Calculated properties

- CdBe3S3Se (#160): r2SCAN elastic Debye temperature 429.3 K
- AlGa5N3Sb3 (#6): MACE-MPA-0 (machine-learned potential) shear modulus (Hill average) 11.15 GPa, Young's modulus (Hill average) 28.81 GPa
- AlFe6Cr5O16 (#8): r2SCAN net magnetic moment 0.03 μB/atom
- ZrTi4V2N7 (R3m): PET-OMat-S (machine-learned potential) bulk modulus 272 GPa
- CeRu2Si2 (I4/mmm), -3% biaxial strain in the (100) plane, other dimensions held: PBEsol net magnetic moment 0.00 μB/atom
- AuPZr2O6 (#123): PBEsol density of states within about 0.2 eV of the Fermi level 0.317 states/eV per atom
- AlGa6P3As4 (#160), -3% uniaxial strain along [11-20]: PBEsol hole mass (harmonic mean over directions) 0.165 m_e, energy relative to the unstrained cell 7.988 meV/atom, uniaxial stress, positive in tension -3.914 GPa
- Ca3P2 (#164), +2% uniaxial strain along [11-20], other dimensions held: PBEsol (remark: without LO-TO splitting) highest zone-center phonon frequency 265 cm-1
- cubic AlP: PBEsol mean electron effective mass 0.32 m_e
- AlGaBi4Sb6 (#6): PET-OMat-S (machine-learned potential) (remark: without LO-TO splitting) highest zone-center phonon frequency 252 cm-1
- ordered InP0.5Sb0.5 (#115), P-4m2 order with 67% unlike pairs: PBE density 5.092 g/cm³, mean distance to the nearest neighbour 2.683 Å
- spinel Cr2CoO4, -2.4% biaxial strain in the (001) plane: MACE-MPA-0 (machine-learned potential) volume 10.5 Å³/atom; vs measured: unstrained Cr2CoO4 (Fd-3m): volume = 10.34 Å³/atom (diffraction)
- ordered In0.5Ga0.5P (#156), -1.2% biaxial strain in the (0001) plane: GFN1-xTB (tight binding) (remark: without LO-TO splitting) highest zone-center phonon frequency 348 cm-1; vs measured: unstrained In0.5Ga0.5P (alloy, F-43m): highest zone-centre phonon = 372 cm⁻¹ (infrared transmission)
- FeBiO2S (#99), +4.5% uniaxial strain along [110]: PBE largest spin moment on one atom 3.431 μB, energy relative to the unstrained cell 16.54 meV/atom, uniaxial stress, positive in tension 7.007 GPa
- CuCs3F5 (#127): PBEsol+U net magnetic moment 0.11 μB/atom
- ordered Ge0.25Si0.75O2 (#10): rigid-ion Morse (force field) bulk modulus 298 GPa
- ordered Ge2.5Sn0.5N4 (#216): PBE density 6.496 g/cm³, mean distance to the nearest neighbour 1.985 Å, lattice constant a 8.468 Å, mean distance from the Sn site to its 4 nearest neighbours 2.042 Å
- ordered Hf0.75Ti0.25Te2 (#10): PBE+D3(BJ) density of states within about 0.4 eV of the Fermi level 0.334 states/eV per atom
- BiInZnNi (#156): PBEsol density of states within about 0.2 eV of the Fermi level 0.393 states/eV per atom, mean Fermi velocity 8.167 10⁵ m/s
- AgCrHfS4 (P2/m): LDA largest spin moment on one atom 2.617 μB
- GaIn7AsSb7 (#160): PBE formation energy -0.12 eV/atom
- Mg2PbSSe2 (#164): revPBE volume 23.3 Å³/atom
- NbTiN2 (#123), -0.5% uniaxial strain along [110]: PBE volume 10.2 Å³/atom
- fluorite-type Ga2Pt (#225), +0.8% biaxial strain in the (001) plane: SevenNet-0 (machine-learned potential) (remark: without LO-TO splitting) highest zone-center phonon frequency 143 cm-1